We ran MACE-MPA-0 (machine-learned potential) on RbInO2 (space group No. 166) and found that its volume is 16.2 Å³ per atom.
We ran DFT-r2SCAN on Ti3Au (space group No. 123) ((001) in-plane biaxial strain of +2%, no out-of-plane cell relaxation) (remark: without LO-TO splitting) and found that its highest zone-center phonon frequency is 257 cm⁻¹.
We ran DFT-r2SCAN on PtNiAl2 (space group I-4m2) and found that its resistivity times mean free path, ρλ (in the basal plane) is 11.59 10⁻¹⁶ Ω m², its resistivity times mean free path, ρλ (along c) is 20.26 10⁻¹⁶ Ω m² and its energy relative to the Fm-3m structure is 46.58 meV/atom.
We ran rev-vdW-DF2 on SnO (space group Pmn21) (+3.6% shear strain between [100] and [001]) (remark: doubtful: it relaxed to a cell whose proportions differ from the given one's by over 8%) and found that its energy relative to the unstrained cell is 1.483 meV/atom and its shear stress is 0.679 GPa.
We ran TPSS on La6AlInC2 (space group No. 225) and found that its volume is 28.2 Å³ per atom.
We ran PBEsol+DMFT on VIr (space group No. 141) and found that its largest lasting moment of a d shell in the paramagnet is 0.285 μB, its largest instantaneous moment of a d shell is 1.854 μB and its mass enhancement of the quasiparticles is 1.277.
When LuNi4Sn (space group No. 216) is calculated with DFT-HSE06, the formation energy is -0.34 eV per atom.
When Pb5S2SeTe2 (space group No. 12) is calculated with DFT-HSE06, the computed smallest direct gap is 0.967 eV and the hole mass (harmonic mean over directions) is 0.162 m_e.
We ran TASK on MgS (space group P3m1) and found that its computed band gap is 5.96 eV.
We ran HSEsol on PbTiF6 (space group No. 225) and found that its bulk modulus is 57 GPa.
We ran MACE-MPA-0 (machine-learned potential) on Y3CuZn2 (space group P4/mmm) (remark: without LO-TO splitting) and found that its highest zone-center phonon frequency is 135 cm⁻¹.
When Sc4In2C (space group I4/mmm) is calculated with DFT-PBEsol, the lowest optical phonon at the zone centre (negative if imaginary) is 87.53 cm⁻¹.
When Sr2TiAlO6 (space group No. 225) is calculated with SCAN, the formation energy is -3.27 eV per atom.
When PdGe (space group P4/nmm) is calculated with DFT-PBEsol, the resistivity at 300 K is 10.2 μΩ cm. As measured, PdGe (Pnma) has a resistivity of 30 μΩ cm (film, 295 K).
We ran PET-OMat-S (machine-learned potential) on ordered GeSe0.75S0.25 (space group No. 8) (remark: without LO-TO splitting) and found that its highest zone-center phonon frequency is 302 cm⁻¹.
We ran PET-MAD-S 1.6 (machine-learned potential) on CaBe5As4 (space group No. 164) and found that its formation energy is -0.34 eV per atom.
We ran DFT-HSE06 on SrAuBi (space group No. 187) (remark: without LO-TO splitting) and found that its highest zone-center phonon frequency is 126 cm⁻¹.
When V3W5 (space group No. 229) is calculated with DFT (LDA) (remark: doubtful: it includes the strain energy of another functional's geometry), the formation energy is -0.07 eV per atom.
We ran AM05 on Sn2PbSiO8 (space group No. 12) (remark: doubtful: the gap is so narrow that the bands may be inverted) and found that its hole mass (harmonic mean over directions) is 1.621 m_e.
We ran rVV10 on GeAs4STe6 (space group P-3m1) and found that its lowest optical phonon at the zone centre (negative if imaginary) is -57.31 cm⁻¹.
We ran DFT-r2SCAN on Cu2SbTe (space group No. 187) and found that its volume is 19.9 Å³ per atom.
When Ta8Pd (space group I4/mmm) is calculated with OFR2, the density of states within about 0.2 eV of the Fermi level is 0.740 states/eV per atom.
We ran non-SCC DFTB (tight binding) on alpha-cristobalite silicon(IV) oxide (space group No. 92) ((100) in-plane biaxial strain of -1%) and found that its energy relative to the unstrained cell is 0.395 meV/atom and its mean in-plane stress, positive in tension is -0.470 GPa.
We ran vdW-DF2 on rock-salt PbSe (space group Fm-3m) (-2.4% biaxial strain in the (110) plane) and found that its volume is 31.9 Å³ per atom. When unstrained PbSe (Fm-3m) is measured, the volume is 28.67 Å³/atom (298 K, diffraction).